| Crystal | Symmetry | Case | Theory | Remark | Result | expt. |
|---|---|---|---|---|---|---|
| CdS | P63mc | - | LDA | - | volume 24 Å³ per atom | CdS (F-43m): volume 24.81 Å³/atom (diffraction) |
| Ga7PAs6 | R3 | - | r2SCAN | - | energy of formation -0.5 eV per atom | - |
| BiLi2SbO6 | R3 | biaxially strained by +1.6% in the (0001) plane, cell otherwise fixed | LDA | doubtful | hole mass (harmonic mean over directions) 3.219 m_e | - |
| TiSiC2 | P3m1 | on the lattice of ZrSiC2 | revTPSS | - | hole mass (harmonic mean over directions) 0.671 m_e | - |
| Hf2ZrN4 | Pm | - | PET-OMat-S (machine-learned potential) | - | bulk modulus 128 GPa | - |
| Zn2As2O7 | C2/m | +1.2% biaxial strain parallel to (010) | PBE+D3(BJ) | - | hole mass (harmonic mean over directions) 1.732 m_e | - |
| Rh5Y | P6/mmm | - | LDA | - | density of states within about 0.2 eV of the Fermi level 1.246 states/eV per atom | - |
| Al4TaTi | Imma | +1.6% biaxial strain parallel to (100) | SevenNet-0 (machine-learned potential) | - | energy relative to the unstrained cell 2.255 meV/atom; mean in-plane stress, positive in tension 1.354 GPa | - |
| GeSiCSn | Cm | +1.5% biaxial strain in the (100) plane | PBE | - | lattice constant a 12.70 Å; lattice constant b 3.575 Å; lattice constant c 7.109 Å; density 4.859 g/cm³; mean distance to the nearest neighbour 2.093 Å; shortest distance from Ge to its first shell of neighbours 2.337 Å | - |
| ZnNi4O5 | Immm | +3% biaxial strain parallel to (001) | PBE | - | theoretical band gap 0.0 eV | - |
| ZnCdSSe | P3m1 | -0.5% biaxial strain parallel to (0001) | GLLB-SC | - | theoretical band gap 2.1 eV | Cd0.5Zn0.5S0.5Se0.5 (wurtzite, P63mc): band gap 2.43 eV (film, 300 K, optical transmission) |
| Mo2TiC3 | P-6m2 | +4.5% biaxial strain parallel to (0001) | PBE | - | density of states within about 0.4 eV of the Fermi level 0.469 states/eV per atom; energy relative to the unstrained cell 74.91 meV/atom; mean in-plane stress, positive in tension 24.14 GPa | - |
| WNb3C2 | Cm | ε_[001] = +0.5%, uniaxial | PBEsol | - | volume 13 Å³ per atom | - |
| Sn2InAg5 | Pmm2 | +1.6% biaxial strain parallel to (010) | PET-OMAD-S (machine-learned potential) | - | volume 19 Å³ per atom | - |
| AlGa7P3As5 | Cm | - | PET-OMAD-S+D3(BJ) (machine-learned potential) | - | energy of formation -0.3 eV per atom | - |
| alpha-Bi2SeO5 | - | -3% biaxial strain parallel to (100) | r²SCAN+D3(BJ) | - | theoretical smallest direct gap 3.257 eV | - |
| NiCuCaP2 | I-4m2 | - | BLYP | - | lowest optical phonon at the zone centre (negative if imaginary) 59.94 cm⁻¹ | - |
| CuO | P63mc | - | PBE | - | density of states within about 0.2 eV of the Fermi level 1.122 states/eV per atom | - |
| Al2AsBi | P3m1 | - | PET-OMat-S (machine-learned potential) | - | lowest optical phonon at the zone centre (negative if imaginary) 29.73 cm⁻¹ | - |
| SnSeTe | - | two-dimensional structure, under an in-plane biaxial strain of +3.6% | PBEsol | - | mean in-plane stress, positive in tension 1.975 N/m; density of states within about 0.2 eV of the Fermi level 0.290 states/eV per atom | - |
| GaKSe2 | I-42d | +1.6% biaxial strain parallel to (001) | PBEsol | - | energy relative to the unstrained cell 2.362 meV/atom; mean in-plane stress, positive in tension 0.878 GPa | - |
| ZrHfCN | R3m | - | SevenNet-0 (machine-learned potential) | - | volume 12 Å³ per atom | - |
| AlSb | F-43m | - | SCAN | - | volume 29 Å³ per atom | volume 28.86 Å³/atom (diffraction) |
| NiCu2O3 | P42/mmc | +2.4% axial strain along [110] at fixed cross-section | PET-MAD-S 1.6 (machine-learned potential) | - | energy relative to the unstrained cell 3.243 meV/atom; uniaxial stress, positive in tension 4.130 GPa | - |
| PbO | - | two-dimensional structure, under an in-plane biaxial strain of +1% | HSE06@PBE | - | theoretical band gap 3.6 eV | - |
| InB2As3 | P-3m1 | 4.5 GPa | LDA | - | density of states within about 0.4 eV of the Fermi level 0.355 states/eV per atom | - |
| AlTa | P4/mmm | - | PBEsol | - | density of states within about 0.2 eV of the Fermi level 0.367 states/eV per atom; energy relative to the C2/m structure -107.8 meV/atom | - |
| SnSSe | - | two-dimensional structure, uniaxially strained by +2.4% along a shortest lattice vector, transverse dimensions unchanged | optB88-vdW | - | mean electron mass 0.37 electron masses | - |
| BiTaSe4 | P-6m2 | on the lattice of BiTaS4 | PBE+D3(BJ) | - | density of states within about 0.2 eV of the Fermi level 0.795 states/eV per atom | - |
| ScBa2SbO6 | P4/mmm | - | PBEsol | without LO-TO splitting | top optical phonon 704 cm⁻¹ | - |
| chalcopyrite InAgSe2 | - | 1.5 GPa | SevenNet-l3i5 (machine-learned potential) | - | volume 28 Å³ per atom | InAgSe2 (I-42d) at ambient pressure: volume 27.27 Å³/atom (diffraction) |
| wurtzite CdTe | P63mc | - | PBEsol | - | volume 34 Å³ per atom | CdTe (F-43m): volume 34.01 Å³/atom (diffraction) |